Simulation summary

compound, space group, case, method, remark, result, expt.
ZB AlN containing 4.17% beryllium and 4.17% germanium (cation basis), -, "stress-free, one quasi-random Al44Be2Ge2N48 cell", r2SCAN, not checked against measurements, lattice constant a 4.360 Å, -
"layered hexagonal phase of AlN containing zinc at 25% and tin at 25% of the cation sites, constrained to stay flat", -, "stress-free, one quasi-random Al24Zn12Sn12N48 cell", r2SCAN, not checked against measurements, lattice constant a 3.417 Å; lattice constant c 4.528 Å, -
ZB AlN containing 4.17% lithium and 8.33% silicon (cation basis), -, "stress-free, one quasi-random Al42Si4Li2N48 cell", r2SCAN+rVV10, not checked against measurements, lattice constant a 4.354 Å, -
wurtzite-type ZnO containing Y at 4.17% of cation sites and charge-balancing cation vacancies at 2.08% of cation sites, -, "stress-free, one quasi-random Zn45Y2O48 cell", HSE06, not checked against measurements, lattice constant a 3.268 Å; lattice constant c 5.208 Å, -
ZrN, Fm-3m, under a constant hydrostatic pressure of 4 GPa, r2SCAN, -, lattice constant a 4.564 Å, ZrN (Fm-3m) at ambient pressure: a = 4.578 Å
zinc blende GaN with Sr on 12.5% of the cation sites and Ge on 12.5% of the cation sites, -, "stress-free, one quasi-random Ga36Sr6Ge6N48 cell", PBEsol, not checked against measurements, lattice constant a 4.613 Å, -
"scandium-doped ZrO2 in the polar Pca2_1 phase, Sc on 12.5% of cation sites with compensating V_O on 3.12% of O sites", -, "(001) film at 0% biaxial strain, one quasi-random Zr28Sc4O62 cell", PBEsol, not checked against measurements, lattice constant a 5.218 Å; lattice constant b 5.053 Å; lattice constant c 5.090 Å, -
"calcium-doped ZnO, hexagonal BN-like polymorph with planarity enforced, 8.33% cation-site doping", -, "clamped to the wurtzite phase's (0001) plane at +2% biaxial strain, one quasi-random Zn44Ca4O48 cell", r2SCAN, not checked against measurements, lattice constant a 3.347 Å; lattice constant c 4.733 Å, -
zinc blende AlN with Mg on 12.5% of the cation sites and Ge on 12.5% of the cation sites, -, "stress-free, one quasi-random Al36Mg6Ge6N48 cell", LDA, not checked against measurements, lattice constant a 4.386 Å, -
Ruddlesden-Popper Sr5Ti4O13 with 1 K_Sr + 1 Ta_Ti in a supercell of 2 formula units, -, "lowest arrangement found, stress-free, space group C2, the ideal Ruddlesden-Popper cell's axes a ≤ b", LDA, not checked against measurements, lattice constant a 3.848 Å; lattice constant b 3.849 Å; lattice constant c 35.943 Å; volume per formula unit 266.19 Å³; mean bond angle at the anions that join octahedra 170.8 degrees, -
"anion-site Se-doped (2.08%) layered hexagonal Zn0.67Mg0.33O, constrained flat", -, "stress-free, one quasi-random Zn32Mg16O47Se cell", PBEsol, not checked against measurements, lattice constant a 3.454 Å; lattice constant c 4.422 Å, -
polar orthorhombic (Pca21) HfO2 with La on 3.12% of the cation sites and H on 1.56% of the anion sites, -, "stress-free, one quasi-random Hf31LaO63H cell", LDA, not checked against measurements, lattice constant a 5.192 Å; lattice constant b 4.995 Å; lattice constant c 5.015 Å, -
Zn0.67Mg0.33O in the NaCl (B1) structure with 4.17% indium on the metal sites and compensating metal vacancies on 2.08% of them, -, "stress-free, one quasi-random Zn29Mg16In2O48 cell", PBEsol, not checked against measurements, lattice constant a 4.265 Å, -
rock salt ZnO with Ce on 2.08% of the cation sites and compensating vacancies on 2.08% of the cation sites, -, "stress-free, one quasi-random Zn46CeO48 cell", r2SCAN, not checked against measurements, lattice constant a 4.284 Å, -
polar o-ZrO2 co-doped on the cation sublattice with Zn (6.25%) and Mo (6.25%), -, "stress-free, one quasi-random Zr28Zn2Mo2O64 cell", PBEsol, not checked against measurements, lattice constant a 5.252 Å; lattice constant b 5.028 Å; lattice constant c 5.059 Å, -
Zn/Ge co-doped rocksalt AlN with 12.5% Zn and 12.5% Ge on the cation sites, -, "stress-free, one quasi-random Al36Zn6Ge6N48 cell", PBEsol, not checked against measurements, lattice constant a 4.098 Å, -